LiSmEuS₃ (#12) / DFT-HSE06 (remark: 4f levels left out) / theoretical least direct gap: 0.79 eV
BaGaTaO₅ (#15) / DFT-HSE06 / theoretical least direct gap: 5.11 eV / theoretical band gap with spin-orbit coupling: 5.01 eV / theoretical least direct gap with spin-orbit coupling: 5.08 eV
ZnPt(CN)₄ (#132) / DFT-r2SCAN / hydrostatic bulk modulus: 35.3 GPa
layered LiCrO2 (R-3m) / r2SCAN+U / electron density of states mass: 11 m_e / effective density of conduction states at 300 K: 9.4e+20 per cm³ / distance to the next conduction band of its spin: 0.00 eV / hole mass: 3.7 m_e / hole density of states mass: 5.0 m_e / effective density of valence states at 300 K: 2.8e+20 per cm³
CeCo₅P₃ (#62) / DFT-r2SCAN / volume: 12.4 Å³/atom
C₄H₈N₂OS (#14) / r2SCAN+rVV10 / electron mass (along b): 2.1 m_e / electron mass (at 25° from the normal to the bc plane): 2.4 m_e / electron mass (at 3° from [10−1]): 7.0 m_e
Ca2ScTaO6 (P21/c) / DFT-r2SCAN / elastic constant (C46): 1.7 GPa
RaPuCl₆ (#148) / r2SCAN+U / theoretical least direct gap: 1.73 eV / theoretical band gap with spin-orbit coupling: 1.80 eV
BaCuHgF₆ (#5) / r2SCAN+U / sizes of spin moments (with spin-orbit coupling, Cu): 0.79 μB / net spin moment (with spin-orbit coupling): 1.00 μB per formula unit
Ga₂(HPO₃)₃ (#176) / DFT-r2SCAN / electrons per atom (filled shells, Ga 4s): 0.5 / band centre from the valence band top (filled shells, Ga 4s): -6.93 eV / electrons per atom (filled shells, Ga 4p): 0.8 / band centre from the valence band top (filled shells, Ga 4p): -4.68 eV / electrons per atom (filled shells, H 1s): 1.0 / band centre from the valence band top (filled shells, H 1s): -3.45 eV
La₃Y₃MgS₈ (#166) / DFT-r2SCAN / theoretical band gap: 0.00 eV
Zn₂Fe₃RhO₈ (#166) / r2SCAN+U shifted to the HSE06 gap / theoretical onset above band gap: 0.02 eV / onset of direct absorption at 10 per μm: 2.99 eV / direct absorption at 589 nm: 0.00 per μm / efficiency of an ideal solar cell 0.5 μm thick by direct absorption: 11.6 %
Cs₄PuS₄ (#121) / r2SCAN+rVV10 / theoretical band gap: 1.49 eV
C6H18N4O7S2 (P-1) / r2SCAN+rVV10 / theoretical band gap: 3.96 eV
BaMg₄Ga₂ (#65) / DFT-r2SCAN / resistivity times mean free path along worst axis: 16.2 ×10⁻¹⁶ Ω m²
CsRbAgBi (#11) / r2SCAN+rVV10 shifted to the HSE06 gap / refractive index at 589 nm (at 31° from a): 3.17 / refractive index at 589 nm (along b): 4.23 / refractive index at 589 nm (at 48° from c): 4.29
GdAlH6 (R-3m) / DFT-r2SCAN / magnetic moment: 0.00 μB/atom
Rb₂PuBr₂Cl₄ (#12) / r2SCAN+rVV10 shifted to the HSE06 gap / refractive index at long wavelengths: 1.77 / electronic permittivity: 3.13 / refractive index at 589 nm: 1.82 / birefringence at long wavelengths: 0.066 / birefringence at 589 nm: 0.089 / Abbe number: 17
MoFe3 (Fm-3m) / DFT-r2SCAN / magnetic moment: 1.67 μB/atom
ZnTiAs₂O₆ (#8) / DFT-r2SCAN / r2SCAN gap without the coupling: 3.13 eV
C₄H₆PtS₆ (#14) / r2SCAN+rVV10 / hole mass (at 4° from the normal to the bc plane): 1.1 m_e / hole mass (at 4° from c): 3.6 m_e / hole mass (along b): 5.8 m_e
Ba2Ga3Sn (Pmm2) / DFT-r2SCAN / width of hyperbolic range: 0.00 eV / mean interband ε2 from 800 to 2500 nm: 14
C₁₂H₁₁CdCl₂N₅O₃ (#2) / r2SCAN+rVV10 / elastic constant (C11): 25.7 GPa / elastic constant (C12): 10.0 GPa / elastic constant (C13): 14.8 GPa / elastic constant (C22): 32.2 GPa / elastic constant (C23): 10.3 GPa / elastic constant (C33): 37.5 GPa
HgTl₄OSe (#11) / r2SCAN+rVV10 / energy above hull: 39 meV/atom / cohesive energy: 2.68 eV/atom / density: 9.54 g/cm³ / formation energy with spin-orbit coupling: -0.368 eV/atom
Nb₅Au₄Si₄ (#87) / DFT-r2SCAN / shear modulus: 65.9 GPa / Young's modulus: 176 GPa / Poisson ratio: 0.34 / density: 10.7 g/cm³ / hydrostatic bulk modulus: 180 GPa / universal anisotropy index: 0.63
BaCaIr2Si2 (P4mm) / r2SCAN+rVV10 / mean Bader basin volume (Ba): 32.9 Å³ / mean Bader basin volume (Ca): 18.5 Å³ / mean Bader basin volume (Ir): 22.4 Å³ / mean Bader basin volume (Si): 22.4 Å³
Co₂VSe₄ (#8) / DFT-r2SCAN / elastic constant (C46): 6.3 GPa
Sr2Ag4SnGe3 (P-4m2) / DFT-r2SCAN / mean Bader charge (Sr): 1.42 e / mean Bader charge (Ag): -0.43 e / mean Bader charge (Sn): 0.05 e / mean Bader charge (Ge): -0.39 e
NbNi₃Ga₂ (#123) / DFT-r2SCAN / field gradient Vzz (Nb): -0.55 ×10²¹ V/m² / field gradient's asymmetry (Nb): 0.00 / quadrupole coupling size (Nb): 4.22 MHz / highest NQR line (Nb): 0.704 MHz / field gradient Vzz (Ga): -0.47 ×10²¹ V/m² / field gradient's asymmetry (Ga): 0.00
YO₂ (#2) / DFT-r2SCAN / volume: 13.5 Å³/atom [experiment: YO2 (P21/c): volume 17.16 Å³/atom (diffraction)]
YMnNi₄ (#216) / DFT-r2SCAN / bulk modulus: 147 GPa
L12 Ag₃Au / DFT-r2SCAN / bulk modulus: 115 GPa